First-principles data

1. GeSb₂Se₂Te₂ (space group R3m): optB86b-vdW ΔHf -0.18 eV atom⁻¹
2. Zn2HfSnO6 (space group R3), Al substituting for Zn (site 1 of 2), 1 in 8: DFT (PBEsol) ΔE_sub -2.11 eV
3. Li₄InGa₃Se₈ (space group R3m): MACE-MPA-0+D3(BJ) (machine-learned potential) polycrystalline shear modulus in the Voigt-Reuss-Hill approximation 13.95 GPa, Hill Young's modulus EH 37.20 GPa, single-crystal elastic constant C11 61.65 GPa, single-crystal elastic constant C12 29.43 GPa, single-crystal elastic constant C13 21.55 GPa, single-crystal elastic constant C33 67.16 GPa
4. Sc₄InN₅ (100) (space group C2/m), 9.2 Å slab: DFT-LDA E_vac − EF 3.81 eV
5. ilmenite CdTiO3 (space group R-3), (10-11) surface, 8.7 Å film: MACE-MPA-0+D3(BJ) (machine-learned potential) specific surface energy 1.28 J/m²
6. Ta₂WMoS₈ (space group Pmm2): PBE+D3(BJ) lattice parameter along the a axis 3.233 Å, unit-cell parameter b 11.96 Å, unit cell dimension c 5.608 Å
7. HfTiO4 (space group C2/m), (110) surface, 7.2 Å film: PBE+U conduction band minimum below the vacuum level 3.43 eV
8. arsenopyrite FeAsS (001), 10.5 Å slab: DFT (PBEsol) (remark: doubtful) mean NN distance 2.183 Å, z_max − z_min of the slab's atomic positions 8.724 Å, shortest interatomic distance d_min 2.095 Å
9. SnGeSi (11-20) (space group P3m1), film thickness: 6.2 Å, termination: H: DFT (PBEsol) valence band maximum below the vacuum level 4.67 eV
10. GaAl₄BAs₆ (space group Cm): DFT (PBE) (remark: doubtful: the gap is so narrow that the bands may be inverted) hole effective mass (harmonic mean over directions) 0.151 m_0
11. Rh3Pb2Se2 (space group R-3m), neutral Pb vacancy (8-fold site), 28-atom cell: DFT (PBEsol) average nearest-neighbor outward relaxation at the defect site 0.072 Å, maximum atomic displacement in the host lattice 0.096 Å
12. MnCo₇ (space group R-3m), substitutional aluminum on the cobalt site (site 1 of 4), substitution level 1/28: DFT (PBEsol) DOS within ~0.4 eV of EF 1.297 states/eV per atom, spin polarization near EF -57.54 %, total magnetic moment per cell 56.8 Bohr magnetons, maximum local spin moment 2.684 Bohr magnetons
13. ZrTiO₄ (space group Pmmm): SCAN (remark: doubtful: it includes the strain energy of another functional's geometry) ΔHf -3.53 eV atom⁻¹ [measured: ZrTiO4 (alloy, Pbcn): formation enthalpy -2024 kJ/mol, or -3.496 eV/atom (298.15 K, oxide-melt solution calorimetry)]
14. CuAl (space group P4/mmm): RPBE+D3 calculated E_gap 0.00 eV [measured: CuAl (C2/m): band gap 0 eV (metallic, no gap)]
15. Mg₈S₃O₅ (space group C2): r2SCAN meta-GGA (remark: doubtful) hole effective mass (harmonic mean over directions) 1.016 m_0
16. Sn₄GeS₃Te₂ (010) (space group R3m), 6.2 Å slab: r2SCAN meta-GGA calculated smallest direct gap 0.581 eV
17. InSb, (10-10)-cut slab, ~12 Å thick, outermost Sb replaced by As: r2SCAN meta-GGA conduction band minimum below the vacuum level 4.19 eV
18. CsCl-type MgRh (space group Pm-3m): revPBE (remark: doubtful) DOS within ~0.2 eV of EF 0.601 states/eV per atom
19. PtSSe (space group C2/m), sheet, 3 layers: optB86b-vdW conduction band minimum below the vacuum level 4.97 eV
20. CsRb (100) (space group P4/mmm), 13.9 Å slab: DFT (PBE) specific surface energy 0.08 J/m²
21. LiInTe₂ (space group P4/mmm), neutral tellurium vacancy (next to 4 In and 2 Li), 32-atom supercell: DFT (PBEsol) average nearest-neighbor outward relaxation at the defect site 0.107 Å, maximum atomic displacement in the host lattice 0.136 Å
22. YNbN₂S (11-20) (space group P-6m2), 7.3 Å slab: DFT (PBE) calculated E_gap 0.73 eV
23. Pb₂SSe (11-20) (space group P3m1), 8.4 Å slab: HSE06 hybrid DFT valence band maximum below the vacuum level 4.76 eV
24. zinc blende InN (110), 5.3 Å slab: DFT (PBE) specific surface energy 1.31 J/m²